Simulation summary

crystal	space group	system	method	remark	result	experimental value
Ba2Mn3As2O2	I-4m2	-	DFT (r2SCAN)	-	electronic DOS in a window of about ±0.2 eV centered on the Fermi energy 0.252 states/eV per atom; maximum local spin moment 4.182 μ_B	-
W2MoO9	P4/mmm	-	DFT-PBE	-	formation energy per atom -2.05 eV per atom	-
AgSbCl4	P-1	-	PBE+D3	-	electronic DOS in a window of about ±0.2 eV centered on the Fermi energy 0.597 states/eV per atom	-
SnSiO4	P-3m1	-	DFT (LDA)	doubtful	harmonic mean of the directional hole effective masses 2.356 m0	-
BiPd	Cmc21	-	DFT-PBE	-	formation energy per atom -0.29 eV per atom	-
SrMgHfZrO6	Pmm2	-	DFT-PBEsol	-	unit-cell parameter a 5.782 Å; lattice constant b 5.786 Å; c 4.186 Å; volumetric mass density 5.664 g cm⁻³; mean NN distance 2.083 Å; minimum first-shell distance around Mg 2.077 Å	-
Sr2ZrTaO6	P4/mmm	-	DFT (r2SCAN)	-	mean atomic volume 13.7 Å³ per atom	-
ReCoCuPb	F-43m	-	DFT-PBE	-	net magnetization 0.72 Bohr magnetons per atom	-
Al6PAs5	P3m1	-	PBE0	-	calculated band gap 2.76 eV	-
AgIn4	C2/m	on the lattice of CuIn4	WC	-	electronic DOS in a window of about ±0.2 eV centered on the Fermi energy 0.427 states/eV per atom	-
BaSrTi2O6	R3m	+1.5% biaxial strain in the (0001) plane	DFT-PBEsol	-	calculated band gap 2.17 eV	Ba0.5Sr0.5TiO3 (alloy, Pm-3m): optical gap 3.2 eV (film, spin-coated at 8000 rpm on Si(100), annealed 850 C, reflectance Tauc plot)
CaSi2	P4_132	-	DFT-PBEsol	-	Hill shear modulus 19.48 GPa; VRH Young's modulus 53.28 GPa; C11 76.14 GPa; C12 62.52 GPa; C44 38.02 GPa; Hill-averaged Poisson ratio 0.368	-
LaYAl2O6	I-42m	+1.6% biaxial strain in the (001) plane	DFT-PBE	-	calculated direct band gap 3.846 eV	-
Sn2CGe	Pmn2_1	under an applied pressure of 1 GPa	DFT-PBEsol	-	mean atomic volume 21.1 Å³ per atom	-
Pb2TiNbO6	P4/mmm	-	DFT-PBE	-	mean atomic volume 13.0 Å³ per atom	-
In3GaSe3S	P3m1	+3% biaxial strain in the (0001) plane	r2SCAN+rVV10	-	harmonic mean of the directional hole effective masses 0.131 m0; ΔE vs. the undeformed cell 13.77 meV atom⁻¹; average in-plane normal stress (+ tensile, − compressive) 2.559 GPa	-
In3PAsSb	Cm	-	DFT-PBEsol	-	mean atomic volume 29.2 Å³ per atom	-
WTiS2Te2	P-6m2	-	PBE+D3(BJ)	-	mean atomic volume 20.6 Å³ per atom	-
WNi	P4/mmm	biaxially strained by -2.4% in the (001) plane	DFT-PBEsol	-	mean atomic volume 12.8 Å³ per atom	-
Ga4PAs2Sb	P1	P1 site ordering, fraction of unlike pairs = 60%	PET-OMat-S (machine-learned potential)	-	formation energy per atom -0.27 eV per atom	-
Ge5Si3	R3m	+3% biaxial strain in the (0001) plane	DFT (LDA)	-	unit-cell parameter a 4.035 Å; c 75.79 Å; volumetric mass density 4.172 g cm⁻³; mean NN distance 2.402 Å; minimum first-shell distance around Si 2.351 Å; maximum first-shell Si–neighbour separation r_max 2.443 Å	-
Ba2ZrTiO6	Fm-3m	-	rigid-ion Morse (force field)	-	mean atomic volume 13.7 Å³ per atom	-
WRuIr2O8	Cmmm	-	MACE-MPA-0 (machine-learned potential)	-	lowest optical-branch frequency at the BZ center (negative for an imaginary mode) 126.6 1/cm	-
SnSe2	-	sheet, +1.2% biaxial strain in its plane	revPBE	-	lowest optical-branch frequency at the BZ center (negative for an imaginary mode) 102.8 1/cm	-
PbFI	-	atomically thin sheet, -1.5% in-plane biaxial strain	hybrid DFT (HSE06)	-	calculated direct band gap 3.740 eV	-
γ-CuBr	F-43m	-	PBE+D3	-	mean atomic volume 22.8 Å³ per atom	volume 23.03 Å³/atom (diffraction)
WMoGeSi3	P4mm	+3.6% (001) biaxial strain, out-of-plane dimension fixed	DFT-PBE	-	calculated band gap 0.00 eV	-
Ge2N2O	Cmc2_1	-	GLLB-SC	-	harmonic mean of the directional hole effective masses 1.365 m0	-
WNbS3Te	P3m1	biaxially strained by +2.4% in the (0001) plane	PBE+D3(BJ)	-	strain perpendicular to the (0001) plane -1.711 %	-
MoSSe	-	sheet, +0.8% uniaxial strain in its plane, at right angles to a shortest lattice vector	DFT (LDA)	doubtful	E_vac − E_CBM 4.53 eV	-
MgZnTe2	P-4m2	-	DFT-PBE	-	volumetric mass density 4.473 g cm⁻³; mean NN distance 2.725 Å; unit-cell parameter a 4.474 Å; c 6.396 Å; average distance from the Mg site to its 4 nearest neighbors 2.803 Å	-
MgZnO2	R3m	biaxially strained by +2% in the (0001) plane	PET-OMat-S+D3(BJ) (machine-learned potential)	-	mean atomic volume 12.3 Å³ per atom	-